Computed values

Compound & Symmetry & Case & Functional & Remark & Result & experiment \\
\hline
GeBiInTe$_{4}$ & - & nanosheet, biaxial in-plane strain ε = +1% & DFT (PBE) & doubtful & hole effective mass m$_{h}$* harmonically averaged over directions 0.365 mₑ & - \\
ZnIn$_{2}$SnO$_{6}$ & P$\bar{6}$m2 & - & DFT (PBEsol) & - & formation enthalpy -1.5 eV/atom & - \\
SnS & - & sheet, +3% biaxial strain in its plane & PET-OMat-S (machine-learned potential) & without LO-TO splitting & maximum zone-center phonon frequency (no LO-TO splitting) 299 cm-1 & - \\
Co4GeTi & P-6m2 & - & DFT (PBEsol) & - & computed energy gap 0.0 eV & - \\
A15 V$_{3}$Ge & Pm$\bar{3}$n & - & revTPSS & doubtful: it includes the strain energy of another functional's geometry & formation enthalpy -0.4 eV/atom & formation enthalpy -141.2 kJ/mol (cubic, 298 K) \\
Zn$_{4}$ZrP$_{2}$As$_{2}$ & P4/mmm & - & DFT (LDA) & - & density of states within about 0.2 eV of the Fermi energy 0.173 states/eV per atom & - \\
olivine lithium ferrophosphate & - & uniaxial strain ε = +1.5% along [100] & DFT (PBEsol) & not the ground state & volume per atom 10 Å^3/atom & unstrained LiFePO4 (Pnma): volume 10.41 Å³/atom (diffraction) \\
Na$_{2}$TaNbO$_{6}$ & R$\bar{3}$ & - & TPSS & doubtful: it includes the strain energy of another functional's geometry & formation enthalpy -2.5 eV/atom & - \\
Cd2HgS3 & Imm2 & - & MACE-MPA-0+D3(BJ) (machine-learned potential) & - & volume per atom 26 Å^3/atom & - \\
anatase titania & - & (001) plane strained biaxially by +3% & DFT (r2SCAN) & - & volume per atom 12 Å^3/atom & unstrained TiO2 (I41/amd): volume 11.37 Å³/atom (298 K, diffraction) \\
ScBN2 & Cm & +2.4% biaxial strain in the (100) plane & MACE-MPA-0 (machine-learned potential) & - & elastic strain energy 13.33 meV/atom; mean in-plane stress σ$_{∥}$ (positive = tensile) 7.466 GPa & - \\
Si5C4Ge & Imm2 & - & DFT (LDA) & - & formation enthalpy 0.0 eV/atom & - \\
LiAsF$_{6}$ (lithium hexafluoroarsenate(V)) & R$\bar{3}$ & [11$\bar{2}$0], [1$\bar{1}$00] shear strain component = +2.25% & DFT (PBEsol) & - & static k value 6 & - \\
w-boron nitride & - & - & PBE0@PBE & - & computed energy gap 7.2 eV & BN (hexagonal, P63/mmc): band gap 5.8 eV (direct) \\
PtZrTiS6 & - & sheet, +0.75% biaxial strain in its plane & DFT (r2SCAN) & - & electron affinity χ 5.3 eV & - \\
Sc2YAl3O9 & Cmmm & at 4 GPa & SevenNet-0 (machine-learned potential) & - & volume per atom 10 Å^3/atom & - \\
W$_{2}$MoNbS$_{8}$ & P$\bar{6}$m2 & - & GFN1-xTB (tight binding) & - & lowest ω$_{opt}$(Γ) (< 0 if imaginary) 13.01 cm-1 & - \\
Mg$_{4}$Cl$_{5}$F$_{3}$ & P$\bar{4}$3m & - & DFT (r2SCAN) & - & volume per atom 17 Å^3/atom & - \\
NiTeSe & P3m1 & uniaxial strain ε = -1% along [0001] & PW91 & - & density of states within about 0.2 eV of the Fermi energy 0.484 states/eV per atom; Fermi velocity averaged over the Fermi surface 5.227 10⁵ m/s; elastic strain energy 0.397 meV/atom; applied uniaxial stress (σ > 0 for tension) -0.486 GPa & - \\
8H-ZnS & P63mc & -1.5% uniaxial strain along [0001] & PBE+U & - & computed energy gap 2.3 eV & unstrained ZnS (8H, P63mc): band gap 3.83 eV \\
Ba$_{3}$WS$_{6}$ & Fm$\bar{3}$m & - & DFT (LDA) & doubtful: it includes the strain energy of another functional's geometry & formation enthalpy -1.3 eV/atom & - \\
HfMo$_{2}$VO$_{8}$ & P$\bar{4}$m2 & - & DFT (PBEsol) & doubtful & formation enthalpy -2.4 eV/atom & - \\
K$_{2}$CuCl$_{4}$ & P4/mmm & - & r²SCAN+rVV10 & not the ground state & maximum atom-resolved spin moment 0.555 μ_B & - \\
AlN (aluminium nitride) & F$\bar{4}$3m & uniaxial strain ε = +2.4% along [111] & PW91 & - & volume per atom 11 Å^3/atom & unstrained AlN (P63mc): volume 10.43 Å³/atom (diffraction) \\
K$_{2}$ReI$_{6}$ (potassium hexaiodorhenate(IV)) & Fm$\bar{3}$m & - & DFT (PBEsol) & not the ground state & computed energy gap 0.7 eV & - \\
TiPtS$_{2}$Se$_{2}$ & P2/m & - & rev-vdW-DF2 & - & volume per atom 21 Å^3/atom & - \\
Ba$_{3}$ZrHf$_{2}$O$_{9}$ & P4/mmm & uniaxially strained by +3% along [001], zero transverse strain & HSE06@PBE & - & computed lowest direct band-gap energy E$_{dir}$ 5.366 eV & - \\
ZrPtSi & Pnma & - & PET-OMat-S (machine-learned potential) & - & volume per atom 17 Å^3/atom & volume 16.17 Å³/atom (295 K, diffraction) \\
GaIn$_{2}$BP$_{4}$ & Pm & - & vdW-DF-cx & - & computed lowest direct band-gap energy E$_{dir}$ 0.216 eV & - \\
Li2Co3NbO8 & R-3m & -2% uniaxial strain along [1-100] & DFT (PBE) & doubtful & average electron effective mass 1.26 mₑ & - \\
ZrSnS$_{4}$ & P$\bar{4}$m2 & pressure: 2 GPa & DFT (LDA) & doubtful & density of states within about 0.2 eV of the Fermi energy 0.124 states/eV per atom & - \\
rock-salt KCl & Fm-3m & - & SevenNet-0+D3(BJ) (machine-learned potential) & - & polycrystalline shear modulus in the Voigt-Reuss-Hill approximation 11.55 GPa; Hill Young's modulus E$_{H}$ 29.32 GPa; elastic stiffness constant C$_{11}$ 49.35 GPa; elastic stiffness constant C$_{12}$ 7.15 GPa; elastic stiffness constant C$_{44}$ 7.53 GPa; Poisson's ratio (Hill) 0.270 & shear modulus 10.5 GPa (isotropic-solid value), Young's modulus 24 GPa (single crystal, 298 K, forged), C11 40 GPa (NaCl type, single crystal), C12 7.11 GPa (cubic, single crystal, 298 K), C44 6.31 GPa (cubic, single crystal, 298 K), Poisson's ratio 0.259 (298.15 K) \\